spinel CuRh2S4 by RPBE => V/N 17.6 A^3/atom; vs measured: volume = 16.76 Å³/atom (diffraction)